{"formula": "KZn2BO3Br2", "sg": "R32", "xc": "r²SCAN+D3(BJ)", "hole eff. mass (directional harmonic avg.) [m_e]": 2.084}
{"formula": "Zn₂InSb₂", "sg": "P3̄m1, No. 164", "xc": "r²SCAN+SOC", "computed energy band gap [eV]": 0.00}
{"formula": "Zn2GeSiP4", "sg": "I-4", "xc": "r²SCAN", "computed energy band gap [eV]": 1.39}
{"formula": "1T-vanadium(IV) selenide", "sg": "P3̄m1, No. 164", "case": "-1% uniaxial strain along [0001]", "xc": "AM05+SOC", "total magnetic moment per atom [Bohr magnetons per atom]": 0.21}
{"formula": "ordered BaGaAlSe₁.₅S₂.₅", "sg": "P1, No. 1", "xc": "GGA-PBEsol", "volume per atom [Å3/atom]": 26.1}
{"formula": "ordered InTe₀.₅Se₀.₅", "sg": "Cm, No. 8", "case": "+3% uniaxial strain along [010]", "xc": "MACE-MPA-0+D3(BJ) (machine-learned potential)", "remark": "doubtful: it relaxed to a cell whose proportions differ from the given one's by over 8%", "volume per atom [Å3/atom]": 29.3}
{"formula": "CsKIn2O2", "sg": "Cm", "case": "+3.6% shear strain between [001] and [010]", "xc": "r²SCAN", "remark": "without LO-TO splitting", "highest phonon wavenumber at q = 0 (without LO–TO splitting) [cm^-1]": 399}
{"formula": "SrYF5", "sg": "P-1", "xc": "PET-MAD-S 1.6 (machine-learned potential)", "volume per atom [Å3/atom]": 16.8}
{"formula": "AgCu₂AsSe₄", "sg": "Pmn2₁, No. 31", "case": "on the lattice of AgCu2AsS4", "xc": "MACE-MPA-0 (machine-learned potential)", "remark": "without LO-TO splitting", "highest phonon wavenumber at q = 0 (without LO–TO splitting) [cm^-1]": 211}
{"formula": "Y₄Au₃Zn", "sg": "P4/mmm, No. 123", "xc": "DFT-LDA", "average DOS within approximately ±0.2 eV of the Fermi level [states/eV per atom]": 0.652}
{"formula": "Na₃SbSe₄ (sodium tetraselenoantimonate)", "sg": "I4̄2m, No. 121", "xc": "MACE-MPA-0 (machine-learned potential)", "volume per atom [Å3/atom]": 33.4, "lab value": "Na3SbSe4 (I-43m): volume 26.38 Å³/atom (diffraction)"}
{"formula": "Na₂MgPbSe₄", "sg": "I4̄, No. 82", "case": "at 1 GPa", "xc": "HSE", "computed direct band gap [eV]": 2.001}
{"formula": "VMo3", "sg": "Immm", "xc": "HSE", "ΔEf [eV atom⁻¹]": -0.12}
{"formula": "ordered Sn₀.₁₂₅Si₀.₈₇₅", "sg": "P3m1, No. 156", "case": "-2.4% uniaxial strain along [1-100], other dimensions held", "xc": "HSE", "computed energy band gap [eV]": 0.00}
{"formula": "Li₂CdThTe₄", "sg": "P2/m, No. 10", "xc": "HSE", "computed energy band gap [eV]": 1.34}
{"formula": "YAgTe2", "sg": "P2/m", "xc": "rMS-RPBEl", "volume per atom [Å3/atom]": 31.7}